We ran GGA-PBEsol on tetragonal Al2 In1 N3 [No. 139] (cell parameters taken from Sc2InN3) (remark: without LO-TO splitting) and found that its highest phonon wavenumber at q = 0 (without LO–TO splitting) is 595 cm-1. We ran DFT-LDA on orthorhombic O4 Sn1 Ti1 [No. 65] (remark: without LO-TO splitting) and found that its highest phonon wavenumber at q = 0 (without LO–TO splitting) is 783 cm-1. When tetragonal Al4 As2 P1 Sb1 [No. 82] is calculated with GGA-PBEsol (remark: without LO-TO splitting), the highest phonon wavenumber at q = 0 (without LO–TO splitting) is 390 cm-1. We ran MACE-MPA-0 (machine-learned potential) on orthorhombic Ga3 P1 Sb2 [No. 44] (-3.6% biaxial (010) strain at constant perpendicular cell length) (remark: without LO-TO splitting) and found that its highest phonon wavenumber at q = 0 (without LO–TO splitting) is 371 cm-1. When tetragonal Pt1 Ru1 [No. 123] is calculated with RPBE (remark: without LO-TO splitting), the highest phonon wavenumber at q = 0 (without LO–TO splitting) is 192 cm-1. When Ga3P2As [P3m1] (+2.25% uniaxial strain along [0001]) is calculated with GFN1-xTB (tight binding) (remark: without LO-TO splitting), the highest phonon wavenumber at q = 0 (without LO–TO splitting) is 311 cm-1. We ran GGA-PBE on orthorhombic O4 Si1 Sn1 [No. 65] (cell parameters taken from SnGeO4) (remark: without LO-TO splitting) and found that its highest phonon wavenumber at q = 0 (without LO–TO splitting) is 711 cm-1. When CuAu-ordered GaAlN2 [P-4m2] (-1.5% biaxial strain in the (110) plane) is calculated with GGA-PBE (remark: without LO-TO splitting), the highest phonon wavenumber at q = 0 (without LO–TO splitting) is 679 cm-1. When tetragonal Pb1 Te2 Zn1 [No. 140] is calculated with PET-OMAD-S (machine-learned potential) (remark: doubtful; without LO-TO splitting), the highest phonon wavenumber at q = 0 (without LO–TO splitting) is 98 cm-1. When tetragonal Hg2 S1 Te1 [No. 115] (cell parameters taken from Cd2STe) is calculated with PET-OMat-S (machine-learned potential) (remark: without LO-TO splitting), the highest phonon wavenumber at q = 0 (without LO–TO splitting) is 202 cm-1. When trigonal In4 S1 Se3 [No. 156] is calculated with PET-MAD-S 1.6+D3(BJ) (machine-learned potential) (remark: without LO-TO splitting), the highest phonon wavenumber at q = 0 (without LO–TO splitting) is 274 cm-1. We ran GGA-PBEsol on rock-salt PbSe (biaxial ε_∥ = +2%, (001) plane) (remark: without LO-TO splitting) and found that its highest phonon wavenumber at q = 0 (without LO–TO splitting) is 60 cm-1. Experimentally, unstrained PbSe (Fm-3m) has a zone-centre TO phonon of 44 cm⁻¹ (300 K). When cubic O3 W1 [No. 221] (biaxial ε_∥ = +1%, (001) plane) is calculated with GGA-PBE (remark: without LO-TO splitting), the highest phonon wavenumber at q = 0 (without LO–TO splitting) is 557 cm-1. We ran r²SCAN on cubic Ni2 Th1 [No. 227] (remark: without LO-TO splitting) and found that its highest phonon wavenumber at q = 0 (without LO–TO splitting) is 238 cm-1. We ran PET-OMat-S (machine-learned potential) on trigonal Al3 N2 P1 [No. 156] (remark: without LO-TO splitting) and found that its highest phonon wavenumber at q = 0 (without LO–TO splitting) is 764 cm-1. When a 2D slab of Cl1 Sc1 Te1 (+1.2% in-plane uniaxial strain perpendicular to the shortest lattice vector) is calculated with DFT-LDA (remark: without LO-TO splitting), the highest phonon wavenumber at q = 0 (without LO–TO splitting) is 454 cm-1. We ran GGA-PBE on layered LiCoO2 [R-3m] (+3% biaxial strain in the (0001) plane, other dimensions held) (remark: without LO-TO splitting) and found that its highest phonon wavenumber at q = 0 (without LO–TO splitting) is 538 cm-1. As measured, unstrained LiCoO2 (rhombohedral layered, R-3m) has a highest zone-centre phonon of 595 cm⁻¹ (Raman spectroscopy). We ran DFT-LDA on cadmoselite (CdSe) (remark: without LO-TO splitting) and found that its highest phonon wavenumber at q = 0 (without LO–TO splitting) is 192 cm-1. We ran GGA-PBEsol on trigonal In1 N3 Sc2 [No. 164] (remark: without LO-TO splitting) and found that its highest phonon wavenumber at q = 0 (without LO–TO splitting) is 615 cm-1. When rhombohedral O3 Sr1 Ti1 [No. 160] is calculated with GGA-PBEsol (remark: without LO-TO splitting), the highest phonon wavenumber at q = 0 (without LO–TO splitting) is 544 cm-1. Experimentally, O3 Sr1 Ti1 (cubic perovskite, Pm-3m) has a highest zone-centre phonon of 546 cm⁻¹ (earlier experimental reports). We ran PET-OMAD-S (machine-learned potential) on tetragonal Ca2 Cl2 O2 Zn1 [No. 139] (P = 10 GPa) (remark: without LO-TO splitting) and found that its highest phonon wavenumber at q = 0 (without LO–TO splitting) is 691 cm-1. When WC-type HfS is calculated with r²SCAN (remark: without LO-TO splitting), the highest phonon wavenumber at q = 0 (without LO–TO splitting) is 318 cm-1. We ran rigid-ion Morse (force field) on MgZnO2 [P-3m1] (-2.4% uniaxial strain along [11-20]) (remark: without LO-TO splitting) and found that its highest phonon wavenumber at q = 0 (without LO–TO splitting) is 731 cm-1. When rhombohedral Al4 As1 N1 P2 [No. 160] is calculated with GFN1-xTB (tight binding) (remark: without LO-TO splitting), the highest phonon wavenumber at q = 0 (without LO–TO splitting) is 518 cm-1.